Computed values

formula & symmetry & system & functional & result & expt. \\
\hline
rhombohedral TiNbCN & R3m, #160 & - & DFT-PBEsol & a-axis length 3.061 Å; cell length c 15.10 Å; crystallographic density D$_x$ 6.782 g/cm3; avg. NN distance r$_{NN}$ 2.146 Å & - \\
rhombohedral aluminium carbide & - & +0.8% strain applied along the [0001] axis & DFT-PBEsol & a-axis length 3.334 Å; cell length c 25.18 Å; crystallographic density D$_x$ 2.958 g/cm3; avg. NN distance r$_{NN}$ 1.971 Å; minimum distance from Al to its nearest neighbors 1.930 Å; longest Al–neighbour distance in the first coordination sphere 2.188 Å & unstrained Al4C3 (D7_1 type, R-3m): a = 3.33, c = 24.98 Å; unstrained Al4C3 (R-3m): density 2.99 g/cm³ (theoretical density) \\
tetragonal NbRuRhAl & P4mm, #99 & - & DFT-r2SCAN & a-axis length 3.006 Å; cell length c 6.436 Å; crystallographic density D$_x$ 9.245 g/cm3; avg. NN distance r$_{NN}$ 2.615 Å & - \\
spinel zinc gallate & Fd-3m, #227 & - & DFT-PBEsol & a-axis length 8.352 Å; crystallographic density D$_x$ 6.130 g/cm3; avg. NN distance r$_{NN}$ 1.980 Å & a = 8.323 Å (spinel), density 6.17 g/cm³ (spinel, single crystal) \\
tetragonal KNa$_2$CuO$_2$ & I4mm, #107 & - & DFT-r2SCAN & a-axis length 4.342 Å; cell length c 10.64 Å; crystallographic density D$_x$ 2.989 g/cm3; avg. NN distance r$_{NN}$ 2.111 Å; minimum distance from O to its nearest neighbors 1.790 Å; longest O–neighbour distance in the first coordination sphere 1.801 Å & - \\
cubic magnesium silicide & - & +1.2% strain applied along the [111] axis & DFT-r2SCAN & a-axis length 6.345 Å; crystallographic density D$_x$ 1.994 g/cm3; avg. NN distance r$_{NN}$ 2.740 Å; minimum distance from Mg to its nearest neighbors 2.740 Å; longest Mg–neighbour distance in the first coordination sphere 2.770 Å; strain averaged over the two transverse directions -0.192 % & unstrained Mg2Si (Fm-3m): a = 6.338 Å; unstrained Mg2Si (antifluorite, Fm-3m): density 1.998 g/cm³ \\
smithsonite (zinc carbonate) & - & - & DFT-r2SCAN & a-axis length 4.661 Å; cell length c 14.95 Å; crystallographic density D$_x$ 4.440 g/cm3; avg. NN distance r$_{NN}$ 1.454 Å & a = 4.66, c = 14.99 Å (smithsonite), density 4.42 g/cm³ \\
trigonal SiGe & P-3m1, #164 & (0001)-plane biaxial strain: +2% & DFT-r2SCAN & a-axis length 3.985 Å; cell length c 6.427 Å; crystallographic density D$_x$ 3.784 g/cm3; avg. NN distance r$_{NN}$ 2.418 Å; minimum distance from Si to its nearest neighbors 2.415 Å; longest Si–neighbour distance in the first coordination sphere 2.420 Å & - \\
delafossite silver indium oxide & - & (0001)-plane biaxial strain: +1.2% & DFT-PBEsol & a-axis length 3.325 Å; cell length c 18.69 Å; crystallographic density D$_x$ 7.091 g/cm3; avg. NN distance r$_{NN}$ 2.091 Å; minimum distance from Ag to its nearest neighbors 2.058 Å; longest Ag–neighbour distance in the first coordination sphere 2.058 Å & unstrained AgInO2 (3-layer polytype, R-3m): a = 3.276, c = 18.875 Å (powder X-ray diffraction) \\
InBNP & P3m1 & - & DFT-PBEsol & a-axis length 3.340 Å; cell length c 5.677 Å; crystallographic density D$_x$ 5.167 g/cm3; avg. NN distance r$_{NN}$ 1.815 Å & - \\
NaCl-type lanthanum monotelluride & - & (111)-plane biaxial strain: -3% & DFT-PBEsol & a-axis length 6.369 Å; crystallographic density D$_x$ 6.880 g/cm3; avg. NN distance r$_{NN}$ 3.184 Å; minimum distance from La to its nearest neighbors 3.184 Å; longest La–neighbour distance in the first coordination sphere 3.184 Å; (111) out-of-plane strain 4.753 % & unstrained LaTe (cubic, Fm-3m): density 6.68 g/cm³ (theoretical density); unstrained LaTe (rock-salt, Fm-3m): a = 6.41 Å \\
T2-MgAl$_2$C$_2$ & - & -1% strain applied along the [11-20] axis & DFT-PBEsol & a-axis length 3.377 Å; cell length c 5.779 Å; crystallographic density D$_x$ 2.997 g/cm3; avg. NN distance r$_{NN}$ 2.092 Å; minimum distance from Al to its nearest neighbors 1.997 Å; longest Al–neighbour distance in the first coordination sphere 2.203 Å & unstrained MgAl2C2 (P-3m1): a = 3.368 Å \\
B3 zinc(II) oxide & - & (111)-plane biaxial strain: +3% & DFT-PBEsol & a-axis length 4.612 Å; crystallographic density D$_x$ 5.520 g/cm3; avg. NN distance r$_{NN}$ 1.988 Å; minimum distance from O to its nearest neighbors 1.988 Å; longest O–neighbour distance in the first coordination sphere 2.002 Å; (111) out-of-plane strain -2.562 % & unstrained ZnO (P63mc): density 5.66 g/cm³ (300 K); unstrained ZnO (zinc-blende, F-43m): a = 4.47 Å \\
orthorhombic SnGeO$_4$ & Cmmm, #65 & - & DFT-PBEsol & a-axis length 6.451 Å; unit-cell parameter b 6.562 Å; cell length c 3.060 Å; crystallographic density D$_x$ 6.547 g/cm3; avg. NN distance r$_{NN}$ 1.929 Å & - \\
rock-salt lead sulphide & - & - & DFT-r2SCAN & a-axis length 5.975 Å; crystallographic density D$_x$ 7.450 g/cm3; avg. NN distance r$_{NN}$ 2.987 Å; average distance from Pb to its 6 nearest neighbors 2.987 Å & a = 5.94 Å (295 K, synchrotron X-ray powder diffraction), density 7.57 g/cm³ (galena, X-ray cell) \\
LaPb3 & Pm-3m & at 8 GPa & DFT-PBEsol & a-axis length 4.702 Å; crystallographic density D$_x$ 12.15 g/cm3; avg. NN distance r$_{NN}$ 3.325 Å; minimum distance from Pb to its nearest neighbors 3.325 Å; longest Pb–neighbour distance in the first coordination sphere 3.325 Å; volumetric change -10.62 % & LaPb3 (Pm-3m) at ambient pressure: a = 4.905 Å \\
alpha-germanium monotelluride & - & (0001)-plane biaxial strain: -1.2% & DFT-r2SCAN & a-axis length 4.137 Å; cell length c 11.18 Å; crystallographic density D$_x$ 6.022 g/cm3; avg. NN distance r$_{NN}$ 2.799 Å; minimum distance from Te to its nearest neighbors 2.799 Å; longest Te–neighbour distance in the first coordination sphere 3.293 Å & unstrained GeTe (R3m): density 6.14 g/cm³; unstrained GeTe (rhombohedral distorted rocksalt, R3m): a = 4.165, c = 10.67 Å (309 K, hexagonal setting, neutron powder diffraction) \\
CdZnS2 & P-4m2 & - & DFT-r2SCAN & a-axis length 3.957 Å; cell length c 5.709 Å; crystallographic density D$_x$ 4.494 g/cm3; avg. NN distance r$_{NN}$ 2.398 Å & - \\
orthorhombic GeSi$_3$ & Fmm2, #42 & +2% strain applied along the [100] axis & DFT-r2SCAN & a-axis length 3.956 Å; unit-cell parameter b 9.406 Å; cell length c 9.506 Å; crystallographic density D$_x$ 2.946 g/cm3; avg. NN distance r$_{NN}$ 2.377 Å; minimum distance from Ge to its nearest neighbors 2.400 Å & - \\
tetragonal TiCoCu$_2$ & P4mm, #99 & - & DFT-PBEsol & a-axis length 3.038 Å; cell length c 5.243 Å; crystallographic density D$_x$ 8.026 g/cm3; avg. NN distance r$_{NN}$ 2.449 Å & - \\
trigonal Pt$_2$Al$_3$ & P-3m1, #164 & under an applied pressure of 10 GPa & DFT-PBEsol & a-axis length 4.126 Å; cell length c 5.102 Å; crystallographic density D$_x$ 10.40 g/cm3; avg. NN distance r$_{NN}$ 2.467 Å; minimum distance from Al to its nearest neighbors 2.453 Å; longest Al–neighbour distance in the first coordination sphere 2.992 Å & Pt2Al3 (Ni2Al3 type, P-3m1) at ambient pressure: a = 4.208, c = 5.172 Å; Pt2Al3 (phase not stated) at ambient pressure: density 9.862 g/cm³ (phase stable below 1794 K, X-ray) \\
double perovskite barium magnesium tungstate & - & under an applied pressure of 5 GPa & DFT-PBEsol & a-axis length 7.997 Å; crystallographic density D$_x$ 7.517 g/cm3; avg. NN distance r$_{NN}$ 2.120 Å; minimum distance from Ba to its nearest neighbors 2.828 Å; longest Ba–neighbour distance in the first coordination sphere 2.828 Å; volumetric change -3.339 % & Ba2MgWO6 (Fm-3m) at ambient pressure: a = 8.112 Å (diffraction) \\
tetragonal Hf$_2$Au & I4/mmm, #139 & - & DFT-PBEsol & a-axis length 3.209 Å; cell length c 11.55 Å; crystallographic density D$_x$ 15.46 g/cm3; avg. NN distance r$_{NN}$ 2.942 Å & a = 3.231, c = 11.606 Å (C11b) \\
rhombohedral magnesium germanium nitride (MgGeN$_2$) & R3m, #160 & (0001)-plane biaxial strain: -1.5% & DFT-PBEsol & a-axis length 3.152 Å; cell length c 16.30 Å; crystallographic density D$_x$ 4.441 g/cm3; avg. NN distance r$_{NN}$ 1.865 Å; (0001) out-of-plane strain 0.594 % & unstrained MgGeN2 (Pna21): density 4.41 g/cm³ (X-ray density, X-ray powder diffraction) \\
L12 scandium trialuminide & - & - & DFT-PBEsol & a-axis length 4.072 Å; crystallographic density D$_x$ 3.097 g/cm3; avg. NN distance r$_{NN}$ 2.879 Å; minimum distance from Al to its nearest neighbors 2.879 Å; longest Al–neighbour distance in the first coordination sphere 2.879 Å & a = 4.1 Å (Cu3Au type), density 3.032 g/cm³ (X-ray density) \\
orthorhombic HfTiSi$_4$ & F222, #22 & - & DFT-PBEsol & a-axis length 4.891 Å; unit-cell parameter b 8.376 Å; cell length c 8.683 Å; crystallographic density D$_x$ 6.325 g/cm3; avg. NN distance r$_{NN}$ 2.574 Å & - \\
rock-salt RbBr & Fm-3m & at 4.5 GPa & DFT-PBEsol & a-axis length 6.417 Å; crystallographic density D$_x$ 4.157 g/cm3; avg. NN distance r$_{NN}$ 3.208 Å; minimum distance from Br to its nearest neighbors 3.208 Å; longest Br–neighbour distance in the first coordination sphere 3.208 Å; volumetric change -17.70 % & RbBr (face-centred cubic, Fm-3m) at ambient pressure: density 3.35 g/cm³; RbBr (rock-salt, Fm-3m) at ambient pressure: a = 6.85 Å (298 K) \\
cubic calcium hexaboride (CaB$_6$) & Pm-3m, #221 & - & DFT-r2SCAN & a-axis length 4.139 Å; crystallographic density D$_x$ 2.457 g/cm3; avg. NN distance r$_{NN}$ 1.867 Å & a = 4.144 Å (CaB6 type), density 2.45 g/cm³ \\
Al2BP3 & P3m1 & - & DFT-PBEsol & a-axis length 3.637 Å; cell length c 9.141 Å; crystallographic density D$_x$ 2.501 g/cm3; avg. NN distance r$_{NN}$ 2.168 Å & - \\
tetragonal NbRuAl$_2$ & I-4m2, #119 & - & DFT-r2SCAN & a-axis length 3.966 Å; cell length c 7.700 Å; crystallographic density D$_x$ 6.797 g/cm3; avg. NN distance r$_{NN}$ 2.764 Å & - \\
rhombohedral thallium bismuth sulfide (TlBiS$_2$) & R-3m, #166 & under an applied pressure of 6 GPa & DFT-PBEsol & a-axis length 3.969 Å; cell length c 20.79 Å; crystallographic density D$_x$ 8.388 g/cm3; avg. NN distance r$_{NN}$ 2.826 Å; minimum distance from Bi to its nearest neighbors 2.777 Å; longest Bi–neighbour distance in the first coordination sphere 2.777 Å & TlBiS2 (rhombohedral, R-3m) at ambient pressure: a = 4.15 Å (hexagonal axes) \\
trigonal CaAl$_2$Ge$_2$ & P-3m1, #164 & - & DFT-PBEsol & a-axis length 4.166 Å; cell length c 7.031 Å; crystallographic density D$_x$ 3.761 g/cm3; avg. NN distance r$_{NN}$ 2.629 Å & a = 4.176, c = 7.177 Å (293 K, diffraction) \\